First-principles data

Compound, Space group, Case, Method, Remark, Result, experiment
Pt2S2SeTe, P3m1, 2 + 2 superlattice, LDA, -, "near-Fermi-level density of states (DOS, window half-width ≈ 0.4 eV) 0.263 states/eV per atom", -
CoFeHf2Ni2Zr2, Amm2, 1 + 1 superlattice, HSE06, doubtful: it includes the strain energy of another functional's geometry, formation enthalpy -0.12 eV per atom, -
zircon-type O4ScV, I41/amd, -, CHGNet 0.3.0 (machine-learned potential), -, volume per atom 12.2 Å^3/atom, volume 11.72 Å³/atom (diffraction)
AsBGe2, I-42d, -, HSE06, -, density 5.393 g cm⁻³; nearest-neighbor distance averaged over all atoms 2.183 Å; a 5.241 Å; lattice parameter c 10.36 Å; average distance from Ge to its 2 nearest neighbors 2.091 Å, -
AlB2-type B2Hf, -, -, HSE06, -, computed bandgap energy 0.00 eV, "band gap 0 eV (a metal, no gap)"
Al4CoFe, P4/mmm, -, HSE06, doubtful, formation enthalpy -0.25 eV per atom, -
Co6NiPt, P4/mmm, 1 + 1 superlattice, MACE-MPA-0 (machine-learned potential), -, Hill shear modulus 106.8 GPa; E_VRH 273.2 GPa; single-crystal elastic constant C11 385.8 GPa; single-crystal elastic constant C12 82.72 GPa; single-crystal elastic constant C13 163.1 GPa; single-crystal elastic constant C33 267.1 GPa, -
Cs6Se5Te, P31m, -, r2SCAN, -, formation enthalpy -1.13 eV per atom, -